First-principles data

crystal & space group & theory & shear elastic modulus [GPa] & elastic modulus (E) [GPa] & expt. \\
\hline
Co20Ga3B6 & Fm-3m & r²SCAN & 88 & 233 & - \\
Ca3Os4Si4 & I-43m & r²SCAN & 62 & 162 & - \\
hexagonal ThRu$_3$B$_2$ & P6/mmm, No. 191 & r²SCAN & 110 & 286 & - \\
orthorhombic NbMoB & Cmcm, No. 63 & r²SCAN & 137 & 349 & - \\
theta-CuAl$_2$ & - & r²SCAN & 43 & 114 & shear modulus = 41.4 GPa (4.2 K, ultrasonic pulse-echo), Young's modulus = 105 GPa (body-centred tetragonal) \\
Y6N5 & C2/m & r²SCAN & 102 & 247 & - \\
orthorhombic AgZnInTe$_3$ & C222, No. 21 & r2SCAN+rVV10 & 16 & 44 & - \\
olivine-type CaYGaO4 & Pnma & r²SCAN & 60 & 156 & - \\